First-principles data

When FeCr2O4 in Fd-3m is calculated with BLYP, the a is 8.481 Å. In experiments on it, a = 8.36 Å (chromite, spinel, natural chromite at 0% Al2O3).
We ran QSGW on CaO (on the r2SCAN structure) and found that its calculated band gap is 8.1 eV. In the lab, it shows an optical gap of 6.9 eV (at an unstated temperature).
When hexagonal Na2O2 in P-62m is calculated with vdW-DF2, the volume is 13 Å³ per atom. Experiment gives it a volume of 12.40 Å³/atom (diffraction).
When monoclinic AsNaS2 in P2_1/c is calculated with DFT-HSE06, the calculated lowest direct bandgap is 2.02 eV. When it is measured, the band gap is 2.23 eV.
We ran LAK on cubic Al2Y in Fd-3m and found that its ΔEf is -0.6 eV atom⁻¹. Experiment gives it a formation enthalpy of -151 kJ/mol (298 K).
We ran BEEF-vdW on orthorhombic AuLa in Pnma and found that its ΔEf is -0.8 eV atom⁻¹.
When tetragonal C2Ce in I4/mmm is calculated with BLYP, the a is 3.883 Å and the length of lattice vector c is 6.433 Å. Measurements on it find a = 3.878, c = 6.488 Å.
When AlB2-type B2Lu is calculated with DFT-r2SCAN, the atomization energy per atom is 6.30 eV atom⁻¹.
When chalcopyrite GeMnP2 is calculated with AM05, the a is 5.458 Å and the length of lattice vector c is 10.387 Å.
When monoclinic BaGa2Ge2O8 in P2_1/c is calculated with DFT-HSE06, the static dielectric constant ε0 is 7. In the lab, BaGa2Ge2O8 (P21/c) shows a static permittivity of 7 (P21/a, ceramic, at ~13 GHz, 98% dense).
When spinel Co3O4 is calculated with revPBE+D3 (remark: D3 may have made this false; without LO-TO splitting), the maximum zone-center phonon frequency (no LO-TO splitting) is 637 cm⁻¹. Experiment gives Co3O4 (Fd-3m) a highest zone-centre phonon of 691 cm⁻¹ (normal cubic spinel, Raman).
When galaxite (Al2MnO4) is calculated with DFT-PBE, the isotropic shear modulus is 75.1 GPa, the effective isotropic Young modulus Y is 198 GPa, the Poisson's ratio of a randomly oriented polycrystal is 0.316, the elastic tensor component C11 is 253 GPa, the elastic tensor component C12 is 143 GPa and the elastic tensor component C13 is 143 GPa. Measurements on it find a shear modulus of 88.7 GPa (single crystal, Brillouin scattering), a C11 of 271.3 GPa (single crystal, Brillouin scattering) and a C12 of 164.8 GPa (single crystal, Brillouin scattering).
When AlB2-type B2Ta is calculated with r2SCAN+D3, the incompressibility is 325 GPa. In the lab, B2Ta (P6/mmm) shows a bulk modulus of 336.3 GPa (AlB2-type hexagonal, powder, equation of state from high-pressure X-ray diffraction).
We ran r2SCAN+rVV10 with independent particles and HSE06's gap, where absorption reaches 1 per μm on CsCl-type BrTl (on the r2SCAN+rVV10 structure) and found that its calculated Eg^opt is 2.49 eV. When BrTl (Pm-3m) is measured, the band gap is 2.8 eV.
When orthorhombic IrSe2 in Pnma is calculated with DFT-PBEsol, the ΔEf is -0.4 eV atom⁻¹.
We ran DFT-r2SCAN on orthorhombic AgCs2S4V in Fddd and found that its atomization energy per atom is 3.76 eV atom⁻¹.
We ran B3LYP on Nb3Au in Pm-3n and found that its a is 5.271 Å. Experiment gives it a = 5.203 Å (W3O type (cP8), polycrystal, X-ray diffraction).
We ran PBE+D3 on D024 ZrPd3 in P63/mmc and found that its a is 5.614 Å and its length of lattice vector c is 9.226 Å. In the lab, it shows a = 5.612, c = 9.232 Å (D0_24).
When delafossite LaCuO2 in R-3m is calculated with DFT-r2SCAN (remark: the highest of several in any direction), the ωLO(Γ) is 700 cm⁻¹.
We ran G0W0 from r2SCAN on vaesite (NiS2) (on the r2SCAN structure) and found that its calculated lowest direct bandgap is 1.16 eV.
When orthorhombic MnO3Tb in Pnma is calculated with r2SCAN0 (remark: without LO-TO splitting), the maximum zone-center phonon frequency (no LO-TO splitting) is 700 cm⁻¹. In experiments on it, the highest zone-centre phonon is 612.2 cm⁻¹ (powder, polarized micro-Raman at room temperature).
When CaGeO3 perovskite in Pnma is calculated with DFT-r2SCAN, the volume is 10 Å³ per atom. Experiment gives it a volume of 10.32 Å³/atom (diffraction).
We ran rev-vdW-DF2 on rhombohedral Bi2Se3 in R-3m and found that its a is 4.173 Å and its length of lattice vector c is 28.896 Å. As measured, it has a = 4.14, c = 28.701 Å (rhombohedral, 300 K, hexagonal setting, powder XRD).
When CGeTi2 MAX phase is calculated with optB86b-vdW, the incompressibility is 163 GPa. As measured, it has a bulk modulus of 211 GPa (298 K, compression).
We ran DFT-HSE06 on vacancy-ordered double perovskite Br6Cs2Te and found that its calculated lowest direct bandgap is 3.05 eV.
We ran vdW-DF-cx on MnSO4 in Cmcm (remark: in its own antiferromagnetic order) and found that its total magnetic moment per atom is 0.0 Bohr magnetons per atom.
When cubic RhSb3 in Im-3 is calculated with r2SCAN+D4, the isotropic shear modulus is 60.9 GPa, the effective isotropic Young modulus Y is 152 GPa, the Poisson's ratio of a randomly oriented polycrystal is 0.249, the elastic tensor component C11 is 200 GPa, the elastic tensor component C12 is 51.6 GPa and the elastic tensor component C13 is 51.6 GPa.
We ran revPBE+D3 on monoclinic B3HLiNaO8Si in P2_1/c and found that its a is 6.765 Å, its unit-cell parameter b is 13.891 Å, its length of lattice vector c is 7.681 Å and its lattice angle β is 124.01 °.
We ran HSEsol on TiBe12 in I4/mmm and found that its ΔEf is -0.2 eV atom⁻¹.
When δ-AlHO2 in Pmn2_1 is calculated with BEEF-vdW, the calculated band gap is 5.6 eV.
We ran B3LYP on tetragonal OSeTh in P4/nmm and found that its volume is 20 Å³ per atom. Experiment gives it a volume of 19.10 Å³/atom (diffraction).
We ran revPBE+D3 on cubic double perovskite Ba2MgO6W and found that its electronic contribution to the dielectric constant is 4.52.